| crystal | space group | system | experiment | functional | remark | result |
|---|---|---|---|---|---|---|
| Pt$_3$CoSi$_4$ (platinum cobalt silicide) | Pm, monoclinic | - | - | PBE | - | DOS within ~0.2 eV of E$_F$ 0.266 states/eV per atom |
| MgCdSn$_2$O$_6$ (magnesium cadmium tin oxide) | R3, rhombohedral | P = 4 GPa | - | SevenNet-l3i5 (machine-learned potential) | - | cell volume per atom 12.2 Å³ per atom |
| perovskite potassium zinc fluoride | Pm-3m | under uniaxial strain of -1.5% in the [001] direction | - | rSCAN | - | calculated band gap E$_g$ 4.82 eV |
| ScInGa$_2$O$_6$ (scandium indium gallium oxide) | R3, rhombohedral | - | - | MACE-MPA-0 (machine-learned potential) | - | polycrystalline shear modulus in the Voigt-Reuss-Hill approximation 70.42 GPa; Hill Young's modulus E$_H$ 184.2 GPa; C$_{11}$ 291.8 GPa; C$_{12}$ 142.6 GPa; C$_{13}$ 92.36 GPa; C$_{33}$ 224.0 GPa |
| rutile NbO$_2$ | - | P = 6 GPa | NbO2 (I41/a) at ambient pressure: volume = 11.71 Å³/atom (diffraction) | PBEsol | - | cell volume per atom 11.4 Å³ per atom |
| HfTiMo2 | P2/m | at 6 GPa | - | PBEsol | - | unit-cell edge length a 2.843 angstrom; b 4.306 angstrom; cell length c 5.302 angstrom; density 10.81 g/cm³; ⟨d$_{NN}$⟩ 2.664 angstrom; minimum first-shell coordination distance d$_{min}$ of Hf 2.703 angstrom |
| RhNi2Al3 | P-3m1 | - | - | SevenNet-l3i5 (machine-learned potential) | - | C$_{44}$ 30.16 GPa; polycrystalline Poisson's ratio ν (Hill average) 0.396; polycrystalline longitudinal sound velocity 5.700 km/s; transverse acoustic velocity v$_T$ in polycrystalline form 2.369 km/s; Θ$_D$ (elastic) 342.4 K |
| ordered GaP$_{0.75}$As$_{0.25}$ | Cm, monoclinic | +3% [010] uniaxial strain | - | PET-OMAD-S (machine-learned potential) | - | strain-induced change in total energy 6.255 meV atom⁻¹; σ (uniaxial, tension positive) 3.160 GPa |
| ordered W$_{0.25}$Mo$_{0.75}$N | Fmm2, orthorhombic | +1.6% strain along the [010] axis, no transverse cell relaxation | - | PBEsol | - | ⟨d$_{NN}$⟩ 2.162 angstrom; minimum first-shell coordination distance d$_{min}$ of Mo 2.161 angstrom; maximum distance from Mo to its first-shell neighbors 2.212 angstrom |
| NiSi2 | Fm-3m | -2% uniaxial strain along [111] | - | GFN1-xTB (tight binding) | without LO-TO splitting | highest phonon wavenumber at q = 0 (without LO–TO splitting) 207 1/cm |
| alpha-MoSi$_2$ | - | (110) in-plane biaxial strain of -1.5% | - | MACE-MPA-0 (machine-learned potential) | - | strain-induced change in total energy 11.31 meV atom⁻¹; average in-plane stress (σ$_{xx}$ + σ$_{yy}$)/2 (tensile > 0) -9.136 GPa |
| Pb$_3$SSe$_3$Zn | R3m, rhombohedral | - | - | PET-OMat-S (machine-learned potential) | - | cell volume per atom 32.8 Å³ per atom |
| HfSSe | P3m1, trigonal | P = 2 GPa | - | PBE+D3(BJ) | - | cell volume per atom 21.8 Å³ per atom |
| ordered In$_{0.5}$Ga$_{0.5}$Se | P4/mmm, tetragonal | - | - | PET-MAD-S 1.6 (machine-learned potential) | - | formation energy from the elements -0.45 eV atom⁻¹ |
| C$_2$SiTi | P3m1, trigonal | (0001) in-plane biaxial strain of -0.75% | - | PBEsol | - | strain along the (0001) plane normal 1.027 % |
| rhombohedral GeTe | - | - | highest zone-centre phonon = 123 cm⁻¹ (rhombohedral, A1 mode, Raman) | RPBE | without LO-TO splitting | highest phonon wavenumber at q = 0 (without LO–TO splitting) 148 1/cm |
| ordered GaP$_{0.75}$Sb$_{0.25}$ | Amm2, orthorhombic | in the unit cell of In$_4$P$_3$Sb | - | GFN1-xTB (tight binding) | - | bulk modulus 28 GPa |
| YZrTe$_2$ (yttrium zirconium telluride) | R-3m, rhombohedral | P = 6 GPa | - | TPSS | - | DOS within ~0.2 eV of E$_F$ 0.627 states/eV per atom; average band velocity magnitude at E$_F$ 5.659 10⁵ m/s |
| fluorite-type CoSi2 | Fm-3m | +2% biaxial strain in the (001) plane | unstrained CoSi2 (Fm-3m): volume = 12.87 Å³/atom (diffraction) | LDA | - | cell volume per atom 12.5 Å³ per atom |
| EuIr$_2$Pb$_2$ intermetallic | P4/nmm, tetragonal | - | - | PBE+U | - | net magnetization 1.42 Bohr magnetons per atom |
| CaSc$_2$ZrO$_6$ (calcium scandium zirconium oxide) | R32, rhombohedral | - | - | PBEsol | - | formation energy from the elements -3.35 eV atom⁻¹ |
| open-framework Si (Si24) | Cmcm | +3% biaxial strain in the (100) plane | unstrained Si (diamond, Fd-3m): hole mass = 0.5 m_e (298 K) | PBEsol | - | directional harmonic mean hole mass ⟨1/m$_h$*⟩⁻¹ 0.293 m₀; strain-induced change in total energy 22.41 meV atom⁻¹; average in-plane stress (σ$_{xx}$ + σ$_{yy}$)/2 (tensile > 0) 5.319 GPa |
| CrH$_2$InO$_4$ | Pm, monoclinic | - | - | PBE | - | formation energy from the elements -1.48 eV atom⁻¹ |
| SrPbTi2O6 | Amm2 | - | - | BLYP | doubtful: it includes the strain energy of another functional's geometry | formation energy from the elements -2.92 eV atom⁻¹ |
| CsCl-type CoGa | - | - | - | optB86b-vdW | - | DOS within ~0.2 eV of E$_F$ 0.609 states/eV per atom; average band velocity magnitude at E$_F$ 2.603 10⁵ m/s |
| Ba$_2$ZrSnO$_6$ (barium zirconium tin oxide) | Fm-3m, cubic | - | - | r2SCAN | - | unit-cell edge length a 8.337 angstrom; density 6.655 g/cm³; ⟨d$_{NN}$⟩ 2.251 angstrom |
| 6H-SeZn | - | initial structure: P63mc | - | rSCAN | - | energy difference ΔE with respect to the wurtzite phase -2.38 meV atom⁻¹ |
| CuInBr$_4$ (copper indium bromide) | C2/m, monoclinic | P = 2 GPa | - | PBE+D3(BJ) | - | cell volume per atom 24.8 Å³ per atom |
| Sc$_2$InN$_3$ (scandium indium nitride) | P-3m1, trigonal | P = 4.5 GPa | - | PBE | - | ε(0) 44.1 |
| Na$_2$O$_3$Si | Cmc2$_1$, orthorhombic | (010) in-plane biaxial strain of -2.4% | - | PBEsol | - | electron band mass 0.46 m₀ |
| GeMgN$_2$ | R3m, rhombohedral | - | - | AM05 | - | frequency of the lowest Γ-point optical mode (negative values denote imaginary frequencies) 147.1 1/cm |
| CuZn$_2$O$_3$ (copper zinc oxide) | R3, rhombohedral | P = 5 GPa | - | LAK | - | largest atomic spin magnetic moment 0.661 μ_B |